Calculated properties

According to MS2, TiC (Cmmm) has a density of states within about 0.2 eV of the Fermi energy of 0.262 states/eV per atom and a Fermi-surface average of vF of 5.326 10⁵ m/s.

According to GFN1-xTB (tight binding), Ge₆Si₅C₃ (Cm) (-1% uniaxial strain along [001]) has a density of states within about 0.4 eV of the Fermi energy of 0.078 states/eV per atom.

According to DFT-PBEsol, AlV₂B₂ (Cmmm) (on the lattice of Mn2AlB2) has a mean nearest-neighbour distance of 1.992 Å and an average nearest-neighbor distance at the 6-coordinate V site of 2.134 Å.

At the DFT-r2SCAN level, MgLi₂C₂O₆ (R-3) shows a density ρ of 2.652 g cm⁻³, a mean nearest-neighbour distance of 1.485 Å, a lattice constant a of 4.679 Å, a c of 15.68 Å and an average nearest-neighbor distance at the 6-coordinate Li site of 2.229 Å.

According to vdW-DF3-opt1, C₂H₁₈CdN₂O₁₂S₂ (P-1) (at 1.5 GPa) has a computed lowest direct bandgap of 4.865 eV.

According to DFT-r2SCAN, Al₃In₅N₄As₄ (R3m) has a density ρ of 5.400 g cm⁻³, a mean nearest-neighbour distance of 2.258 Å, a lattice constant a of 3.776 Å, a c of 75.51 Å and an average nearest-neighbor distance at the 4-coordinate In site of 2.361 Å.

According to DFT-r2SCAN, AgKO₂ (C2/m) has a conduction-band effective mass of 0.89 m₀.

At the DFT-PBEsol level, Mn2FeCo4Ni5 (Pmm2) (+1.5% biaxial strain in the (001) plane) shows a density of states within about 0.4 eV of the Fermi energy of 1.249 states/eV per atom, a spin polarization ratio near the Fermi energy of 3.24 %, a largest local spin magnetic moment μ_spin of 2.808 μB, an elastic strain energy of 3.669 meV/atom and a mean in-plane stress σ∥ (positive = tensile) of 3.595 GPa.

According to DFT (LDA), Mo₁₅Ti (Pm-3m) (remark: doubtful) has a density of states within about 0.4 eV of the Fermi energy of 0.554 states/eV per atom.

According to MACE-MPA-0 (machine-learned potential), Ba3Ga2Ge2 (Immm) (+2.4% biaxial strain in the (001) plane) has a volume of 32.3 Å³/atom.

According to SevenNet-0+D3(BJ) (machine-learned potential), MnCdS₂ (R3m) (remark: not the ground state; without LO-TO splitting) has a highest optical phonon frequency at Γ of 289 1/cm.

According to PBEsol+DMFT, NiPt₂Pd₃Fe₂ (Amm2) (-3% uniaxial strain along [010]) has a largest lasting magnetic moment of any d shell in the paramagnetic regime of 2.699 μB and a largest equal-time local magnetic moment of any d shell of 2.881 μB.

At the optPBE-vdW level, Sn2PtS3Se3 (P3m1) shows a computed band gap Eg of 0.19 eV.

At the optB88-vdW level, C₁₂H₁₆Cl₂AuN₄O₂ (P-1) (at 8 GPa) shows a computed band gap Eg of 0.00 eV.

At the PET-OMAD-S+D3(BJ) (machine-learned potential) level, SnZr₄S₇Se₃ (P3m1) shows a single-crystal elastic constant C44 of 18.47 GPa and a Hill-averaged Poisson ratio of 0.232.

In the lab, Cd0.5Zn0.5S0.5Se0.5 (wurtzite, P63mc) shows a band gap of 2.45 eV (film, 300 K, optical transmission). At the DFT-HSE06 level, ZnCdSSe (R3m) (+3.38% shear strain between [1-100] and [0001]) shows a computed band gap Eg of 1.79 eV.

At the DFT-r2SCAN level, Ca₃BaO₄ (Cmmm) shows a G_Hill of 60.66 GPa, a Young's modulus (Voigt–Reuss–Hill average) of 151.7 GPa, a Hill-averaged Poisson ratio of 0.250, a longitudinal wave velocity of the polycrystalline aggregate of 6.554 km/s and a shear sound speed (polycrystalline) of 3.784 km/s.

At the DFT-r2SCAN level, Ta₃SBr₇ (Cm) shows a computed band gap Eg of 0.86 eV.

According to DFT-r2SCAN, Hg₂Mg₃S₄Se (I-4m2) has a ΔHf of -1.07 eV per atom.

At the SevenNet-l3i5 (machine-learned potential) level, CoMoSi (F-43m) shows a volume of 14.4 Å³/atom.

Experiment gives unstrained AlLaO3 (R-3c) a band gap of 5.6 eV (single crystal, optical measurement). At the DFT-r2SCAN level, rhombohedral AlLaO₃ (R-3c) (+3% shear strain between [0001] and [11-20]) shows a computed band gap Eg of 4.04 eV.

According to PBEsol+DMFT, Fe₂YGe₂ (I4/mmm) (+1.5% biaxial strain in the (001) plane) has a largest lasting magnetic moment of any d shell in the paramagnetic regime of 0.503 μB, a largest equal-time local magnetic moment of any d shell of 1.802 μB and a QP mass enhancement of 1.565.

According to DFT-PBEsol, Ir₁₂FeMn₃ (Im-3m) (remark: doubtful) has a magnetic moment per atom of 0.35 μ_B/atom.

At the PBEsol+SOC level, PuAl3 (Pm-3m) (remark: not the ground state) shows a density of states within about 0.2 eV of the Fermi energy of 1.611 states/eV per atom, a largest local spin magnetic moment μ_spin of 4.467 μB and a largest orbital moment magnitude on any atom of 2.384 μB.

According to vdW-DF, NbF₅ (P4/n) (at 4.5 GPa) (remark: doubtful) has a direction-averaged hole mass mh (harmonic mean) of 6.206 m₀.

At the DFT-r2SCAN level, Sn₈AuPt₃ (R-3) (at 1.5 GPa) shows a volume of 23.5 Å³/atom.

According to rev-vdW-DF2, Nb₃ZrSe₈ (R-3m) (-1.2% biaxial strain in the (0001) plane) has a volume of 22.6 Å³/atom.

At the DFT-r2SCAN level, Bi₂Ga₂Ca (P6₃/mmc) shows a compression modulus of 42 GPa.

At the DFT-PBEsol level, Ni₂BiF₉ (P321) shows a magnetic moment per atom of 0.17 μ_B/atom.

According to DFT-PBEsol, SnCdSe (R3m) has a ΔHf of 0.02 eV per atom.

At the HISS level, Ni₂ZnLu₂ (Immm) (-3% uniaxial strain along [100]) shows a density of states within about 0.2 eV of the Fermi energy of 0.455 states/eV per atom, an elastic strain energy of 4.876 meV/atom and a uniaxial stress (tension positive) of -3.095 GPa.

According to DFT-r2SCAN, BaNa₄As₂ (R-3m) has a volume of 27.0 Å³/atom.